DFT results

According to GGA-PBEsol, PtPdF5 in C2/c has a density of states within about 0.4 eV of the Fermi energy of 0.463 states/eV per atom.
At the GGA-PBEsol level, Ti4CuGaN2 (titanium copper gallium nitride) in P-6m2 shows a theoretical bandgap energy of 0.00 eV.
At the r²SCAN level, the Y-Rh-Pd compound Y6Rh5Pd in Cmmm shows a length of lattice vector a of 4.837 Å, a length of lattice vector b of 14.51 Å, a c of 6.897 Å, a volumetric mass density of 7.922 g/cm^3, an average nearest-neighbor distance of 2.956 Å and a min. internuclear distance of 2.949 Å.
At the HSE level, the (0 1 0) face of Ti-In compound TiIn2 in Cmmm (13.1 Å film) (remark: doubtful) shows a work function φ of 3.96 eV.
According to HSE, a two-dimensional crystal of InCrS3 (indium chromium sulfide) has an ionization energy of 6.91 eV.
According to OFR2, the B_{C} defect in Mo2AlC (molybdenum aluminum carbide) in R3m (25% B) has a density of states within about 0.4 eV of the Fermi energy of 0.552 states/eV per atom.
At the DFT-LDA level, Ge substituting for Ga in BaZn3Ga4 in P4/mmm (1 in 16) (remark: doubtful: it includes the strain energy of another functional's geometry) shows an energy of substitution of 0.00 eV.
At the MACE-MPA-0 (machine-learned potential) level, the Ti-V-Cr-Cu compound Ti6V6CrCu2 in Fmmm shows a formation enthalpy of 0.00 eV/atom.
According to r2SCAN+rVV10, a two-dimensional crystal of CoS3Sb in C2/m (1 layer) has a CBM depth below vacuum of 5.12 eV.
At the GGA-PBEsol level, the S_{N} defect (site 3 of 3) in C2N3Ti4V in R3m (1 in 12) shows a density of states within about 0.4 eV of the Fermi energy of 0.378 states/eV per atom.
Experiment gives undoped Mg3N2 (Ia-3) a band gap of 2.8 eV. At the PBEsol+D3(BJ) level, P substituting for N (6-fold site) in Mg3N2 in P63/mmc (1 in 28) shows a theoretical maximum gap around the Fermi energy of 1.280 eV and a theoretical HOMO-LUMO energy gap ΔE_HL of 1.280 eV.
At the TASK level, the (1 1 0) face of Sr-Mg-Cu compound SrMg3Cu in P21/m (8.1 Å film) shows a density of states within about 0.2 eV of the Fermi energy of 0.512 states/eV per atom.